* CuPt-ordered Ga₂PAs, (112̄0) facet, thickness t = 6.0 Å: PBE0@PBE calculated electronic band gap 1.7 eV [experiment: bulk Ga2PAs (alloy, F-43m): band gap 2.0 eV (300 K)]
* wurtzite AlAs (space group P63mc), (10-10) surface, 7.0 Å film: DFT-PBE calculated electronic band gap 1.6 eV [experiment: bulk AlAs (cubic, F-43m): band gap 2.16 eV (indirect)]
* hexagonal ZnSe, (101̄0) facet, thickness t = 14.0 Å: HSE06@PBE calculated electronic band gap 2.6 eV [experiment: bulk ZnSe (wurtzite, P63mc): band gap 2.8 eV]
* SnS₂ (space group Fd3̄m), (001) facet, thickness t = 7.8 Å: revTPSS calculated electronic band gap 1.2 eV [experiment: bulk SnS2 (berndtite, P-3m1): band gap 2.1 eV]